r²SCAN predicts that lanthanum hexaboride (No. 221) (at 4 GPa) has a lowest zone-centre optic mode frequency (negative when imaginary) of 200.3 cm-1.
MACE-MPA-0 (machine-learned potential) predicts that the Ta-W compound TaW₂ (No. 69) (-1.2% biaxial strain in the (001) plane) has an E_strain of 7.540 meV per atom and a mean in-plane stress (negative in compression) of -6.119 GPa.
PBE gives InAl3O6 (R3) (-0.75% biaxial strain in the (10-10) plane) an E_strain of 1.458 meV per atom and a mean in-plane stress (negative in compression) of -2.910 GPa.
PBE predicts that the Mn-Rh-Cd compound MnRhCd₂ (No. 225) (at 3 GPa) has a magnetic moment of 0.91 μB per atom.
PBEsol gives ZrNbCN (No. 123) (+2.4% biaxial strain in the (001) plane) a mean atomic volume of 11.9 Å³/atom.
MACE-MPA-0 (machine-learned potential) gives SnWO₅ (tin tungsten oxide) (No. 38) a mean atomic volume of 14.5 Å³/atom.
PBE predicts that the Ag-Cu-In-Sn compound Ag₂Cu₃InSn₂ (No. 6) has a mean atomic volume of 18.8 Å³/atom.
r²SCAN predicts that TiSnSe₄ (titanium tin selenide) (No. 156) (P3m1 order with 50% unlike pairs) (remark: doubtful: it includes the strain energy of another functional's geometry) has a configurational energy relative to the ordered P3m1 structure containing 0% unlike pairs of 29.80 meV per atom.
HSE06@PBE gives ordered Ge₀.₅Si₀.₅O₂ (No. 5) (+0.75% biaxial strain in the (001) plane) a calculated smallest valence-to-conduction band gap at the same k-point of 5.844 eV.
optB88-vdW gives AlBN2 (Cmm2) a mean atomic volume of 12.0 Å³/atom.
PBEsol gives GaFe₃O₆ (gallium iron oxide) (No. 146) (remark: doubtful) an electron effective mass m* of 3.06 m_e.
PBE0@PBE gives ordered Ta₁.₅Nb₀.₅O₅ (No. 6) a calculated electronic band gap of 5.46 eV.
r²SCAN gives Ba₂LaRuO₆ (barium lanthanum ruthenium oxide) (No. 12) a D_calc of 6.467 g/cm^3, a mean distance to the closest neighbouring atom of 2.160 angstrom, a lattice constant a of 10.45 angstrom, a cell parameter along the b axis of 6.025 angstrom, a lattice parameter c of 6.097 angstrom and an angle β between the conventional lattice vectors a and c of 125.2 °.
MEAM (force field) gives the Co-Cu compound Co₅Cu (No. 189) (+3.6% uniaxial strain along [1-100]) an E_strain of 9.186 meV per atom and an axial stress under uniaxial loading (tensile positive) of 6.916 GPa.
RPBE+D3+SOC gives a two-dimensional (2D) nanosheet of SnSSe (+1% biaxial strain in its plane) (remark: doubtful) an EA of 5.21 eV.
PBE+D3(BJ) gives bismuth telluride (No. 166) (-0.75% biaxial strain in the (0001) plane) an ε_zz (z normal to the (0001) plane) of 0.792 %.
PBE predicts that ordered Ga₀.₄Al₀.₆As₀.₈Sb₀.₂ (No. 160) (+3.6% biaxial strain in the (10-10) plane) has a mean atomic volume of 26.2 Å³/atom.
optB88-vdW gives AsPS₃ (No. 12) a mean atomic volume of 21.3 Å³/atom.
optB86b-vdW predicts that rock-salt ZrN (Fm-3m) (-2.4% uniaxial strain along [001]) has a lowest zone-centre optic mode frequency (negative when imaginary) of 483.1 cm-1.
HSE06 predicts that rock salt vanadium monoxide (No. 225) (on the lattice of VN) has a maximum local spin moment of 2.644 μ_B.
LAK gives iron trigallide (No. 136) (+2.4% biaxial strain in the (001) plane, other dimensions held) a calculated electronic band gap of 0.81 eV.
r²SCAN predicts that BaTeF6 (Fdd2) (+2% uniaxial strain along [010], other dimensions held) has an E_strain of 0.738 meV per atom and an axial stress under uniaxial loading (tensile positive) of 1.417 GPa.
PBE0@PBE gives γ-lithium aluminate (+1.6% biaxial strain in the (001) plane) a calculated electronic band gap of 7.08 eV.
PBE predicts that TiWCN (R3m) has an average DOS within approximately ±0.2 eV of the Fermi level of 0.338 states/eV per atom and a Fermi-surface average of v_F of 6.117 10⁵ m/s.
Experiment gives MgNb2O6 (Pbcn) an optical gap of 4.2 eV (single crystal, 15 K, optical absorption edge). PBE gives magnesium niobate (No. 136) a calculated electronic band gap of 2.26 eV.
PBEsol predicts that WNbO₄ (tungsten niobium oxide) (No. 65) (+4.5% biaxial strain in the (001) plane) has a lattice constant a of 7.291 angstrom, a cell parameter along the b axis of 7.354 angstrom, a lattice parameter c of 2.691 angstrom, a D_calc of 7.841 g/cm^3, a mean distance to the closest neighbouring atom of 2.045 angstrom and a min. O–1NN distance of 2.020 angstrom.
As measured, As2Te3 (C2/m) has an electron mass of 0.36 m_e (300 K). r2SCAN+rVV10 predicts that arsenic telluride (No. 12) (remark: doubtful) has an electron effective mass m* of 0.15 m_e.
PBE+U gives CdCo2O3 (P21/m) a maximum local spin moment of 2.630 μ_B.
LDA predicts that rock-salt InN (Fm-3m) (remark: doubtful: it includes the strain energy of another functional's geometry) has an energy difference ΔE with respect to the wurtzite phase of 160.6 meV per atom.
LDA gives Cs₃FBr₂ (No. 187) a calculated electronic band gap of 4.09 eV.
PBE+U predicts that rutile-type cobalt(II) fluoride (on the lattice of MnF2) has a lowest zone-centre optic mode frequency (negative when imaginary) of 82.98 cm-1.
PBEsol gives titanium orthosilicate (No. 3) (-0.5% biaxial strain in the (001) plane) a lattice constant a of 5.786 angstrom, a cell parameter along the b axis of 5.302 angstrom, a lattice parameter c of 9.248 angstrom, a D_calc of 2.457 g/cm^3, a mean distance to the closest neighbouring atom of 1.676 angstrom and a min. O–1NN distance of 1.626 angstrom.